* selenium (Se) in Pm-3m, No. 221: PET-OMat-S (machine-learned potential) (remark: doubtful: it includes the strain energy of another functional's geometry) E − E(P3121) 155.8 meV atom⁻¹
* Sb2 Se2 Te1, freestanding sheet, -0.8% biaxial strain in its plane: DFT (LDA) ⟨dNN⟩ 2.871 Å, thickness between the outermost atoms 6.957 Å, shortest Sb–neighbor distance in the first coordination shell 2.770 Å, longest Sb bond length in the first coordination shell 2.957 Å
* cesium oxide (Cs2O) in R-3m, No. 166, -3% uniaxial strain along [1-100]: DFT-PBE (remark: doubtful) relative permittivity εr (electronic contribution, averaged over directions) 4.648, n∞ (orientational average) 2.156
* Ba1 Sb2 Si1 in P3m1, No. 156: MACE-MPA-0 (machine-learned potential) formation energy per atom -0.01 eV atom⁻¹
* europium telluride (EuTe) in Fm-3m, No. 225: DFT-PBEsol atomic volume 32.4 Å3/atom; vs measured: volume = 35.68 Å³/atom (diffraction)
* sodium germanate (Na2GeO3) in Cmc21, No. 36: DFT-PBEsol atomic volume 14.0 Å3/atom; vs measured: volume = 13.78 Å³/atom (diffraction)
* Hf2 N3 Ti1 in I4/mmm, No. 139, +4.5% shear strain between [110] and [001]: DFT-PBE ⟨dNN⟩ 2.186 Å, shortest Hf–neighbor distance in the first coordination shell 2.143 Å, longest Hf bond length in the first coordination shell 2.327 Å
* ordered MoS1.5Se0.5 in P-3m1, No. 164, +3% biaxial strain in the (0001) plane, other dimensions held: GFN1-xTB (tight binding) (remark: doubtful: it relaxed to a cell whose proportions differ from the given one's by over 8%) me* 0.84 mₑ